Crystal, Space group, Case, Functional, Remark, Result, observed
rhombohedral Cu₂InGaO₄, "R3̄m, No. 166", -, GGA-PBEsol, -, "C33 412.9 GPa; C44 22.35 GPa; ν_H 0.364; v_L (polycrystal) 5.662 km/s; speed of sound (shear waves, polycrystal) 2.614 km/s; Θ_D (elastic) 379.9 K", -
tetragonal GeS₂, "I4̄2d, No. 122", on the lattice of GeSe2, GGA-PBEsol, -, hole eff. mass (directional harmonic avg.) 1.613 m_e, -
tetragonal Ti₂VCN₂, "I4mm, No. 107", -, PET-OMat-S (machine-learned potential), -, lowest optical phonon frequency at Γ (imaginary shown as negative) 191.8 cm-1, -
ZB GaAs, -, -, PBE0, -, calculated band gap E_g 1.93 eV, "band gap = 1.42 eV (cubic, direct)"
tetragonal Sc₃AlN₄, "I4/mmm, No. 139", -1% biaxial strain in the (001) plane, GGA-PBEsol, -, calculated band gap E_g 0.25 eV, -
NiRuCu2, I4/mmm, -, MACE-MPA-0 (machine-learned potential), -, K_0 185 GPa, -
Nb2AlC MAX phase, P63/mmc, "-4.5% biaxial strain in the (10-10) plane, other dimensions held", GGA-PBEsol, -, electron-phonon coupling strength λ 0.304; electronic mean free path ℓ at 300 K 12.04 nm, -
cubic Ba, "Fm3̄m, No. 225", -, GGA-PBEsol, -, atomic volume 58.4 Å3/atom, "Ba (Im-3m): volume = 62.50 Å³/atom (5 K, diffraction)"
BaAgBi, P63/mmc, -, optB88-vdW, -, atomic volume 34.8 Å3/atom, "volume = 32.17 Å³/atom (293 K, diffraction)"
HgCdSe2, R3m, -, GGA-PBEsol, without LO-TO splitting, highest-frequency Γ mode without LO–TO splitting 181 cm-1, -
tetragonal BaS₃, "P4̄2₁m, No. 113", -2% biaxial strain in the (110) plane, GGA-PBEsol, -, G_H 28.78 GPa; Hill-averaged Young's modulus 71.91 GPa; E_strained − E_unstrained 6.186 meV per atom; average in-plane stress (σ_xx + σ_yy)/2 (tensile > 0) -2.106 GPa; ν_H 0.249, -
rhombohedral Ca₃Ga₃Sn₂GeH₃, "R3, No. 146", -, PET-OMAD-S (machine-learned potential), -, K_0 48 GPa, -